Calculated properties

crystal & symmetry & case & method & remark & result & experiment \\
\hline
CdZnS2 & P-4m2 & - & AM05 & - & theoretical minimum direct band gap 1.598 eV & - \\
CoMoSi4 & Cmmm & - & DFT (PBE) & - & cell volume per atom 13.0 A^3/atom & - \\
CsCl-type LiPd & No. 221 & - & DFT (PBE) & without LO-TO splitting & maximum zone-center phonon frequency (no LO-TO splitting) 365 cm^-1 & - \\
antifluorite rubidium sulfide & No. 225 & under biaxial strain of -1% in the (001) plane & MACE-MPA-0 (machine-learned potential) & without LO-TO splitting & maximum zone-center phonon frequency (no LO-TO splitting) 136 cm^-1 & - \\
Cu₃Sb₂P₄ & No. 215 & - & MACE-MPA-0 (machine-learned potential) & - & cell volume per atom 21.6 A^3/atom & - \\
rock-salt thorium monocarbide & - & - & MACE-MPA-0 (machine-learned potential) & - & cell volume per atom 19.1 A^3/atom & - \\
In3AlP4 & P-43m & +2.4% biaxial strain in the (001) plane & r²SCAN+D3(BJ)-ATM & - & harmonic mean of the directional hole effective masses 0.253 mₑ; E(ε) − E(0) 8.503 meV atom⁻¹; average in-plane stress (tensile positive) 2.306 GPa & - \\
thallium bismuth sulfide & No. 166 & - & DFT (r2SCAN) & - & cell volume per atom 27.2 A^3/atom & volume = 26.59 Å³/atom (295 K, diffraction) \\
V3GeTe5Se & Fmm2 & - & PBE0 & - & theoretical minimum direct band gap 1.488 eV & - \\
Sn₃Sb₂ & No. 224 & under biaxial strain of +2% in the (001) plane & DFT (PBEsol) & - & mass per unit volume 5.659 g/cm^3; mean nearest-neighbour distance 3.059 angstrom; shortest Sb–X distance (X in the first shell) 3.059 angstrom; d_max from Sb to its first coordination shell 3.059 angstrom; lattice strain perpendicular to the (001) planes -3.774 % & - \\
Y₂PbTiO₆ & No. 155 & - & DFT (r2SCAN) & - & electron effective mass m* 2.46 mₑ & - \\
GeSiS₄ & No. 82 & (001) biaxial strain, ε∥ = +2%, ε⊥ = 0 & SevenNet-l3i5 (machine-learned potential) & - & E(ε) − E(0) 2.082 meV atom⁻¹; average in-plane stress (tensile positive) 0.641 GPa & - \\
Sr₂ZrTiO₆ & No. 124 & under biaxial strain of +2% in the (001) plane & DFT (PBEsol) & - & E(ε) − E(0) 9.035 meV atom⁻¹; average in-plane stress (tensile positive) 5.763 GPa & - \\
SrMgH₄ & No. 123 & - & DFT (PBE) & - & cell volume per atom 12.6 A^3/atom & - \\
AlIn₂GaO₆ & No. 146 & lattice fixed to that of ScIn₂GaO₆ & DFT (r2SCAN) & - & theoretical minimum direct band gap 2.444 eV & - \\
Ca₂AgIn & No. 38 & - & PET-MAD-S 1.6 (machine-learned potential) & - & bulk modulus B 33 GPa & - \\
Co₆Al₂C & No. 123 & - & DFT (PBE) & - & E_f -0.23 eV atom⁻¹ & - \\
Ga₂AlAs₃ & No. 44 & under biaxial strain of +2% in the (001) plane & GLLB-SC & - & theoretical energy gap 1.35 eV & - \\
Hf2SnGeO8 & Cmmm & -0.75% biaxial strain in the (010) plane & PET-MAD-S 1.6 (machine-learned potential) & - & E(ε) − E(0) 2.673 meV atom⁻¹; average in-plane stress (tensile positive) -4.993 GPa & - \\
CsCl-type lead selenide & - & - & DFT (LDA) & - & cell volume per atom 24.5 A^3/atom & PbSe (Fm-3m): volume = 28.67 Å³/atom (298 K, diffraction) \\
TaVSe₅ & No. 107 & - & DFT (PBE) & doubtful & highest spin moment of any atom 1.202 μ_B & - \\
Mn2CrCSi & I4/mcm & - & DFT (PBE) & - & total magnetic moment per atom 0.30 μB per atom & - \\
Al₅B₂As₇ & No. 160 & - & DFT (r2SCAN) & - & mass per unit volume 3.970 g/cm^3; mean nearest-neighbour distance 2.295 angstrom; cell parameter a 3.845 angstrom; lattice constant c 66.73 angstrom; average As-site bond length (first coordination sphere) 2.358 angstrom & - \\
HgMg₂SeTe₂ & No. 119 & - & DFT (PBE) & - & mass per unit volume 4.970 g/cm^3; mean nearest-neighbour distance 2.732 angstrom; cell parameter a 4.550 angstrom; lattice constant c 18.84 angstrom; ⟨d⟩ from the Mg site to its 4 NNs 2.722 angstrom & - \\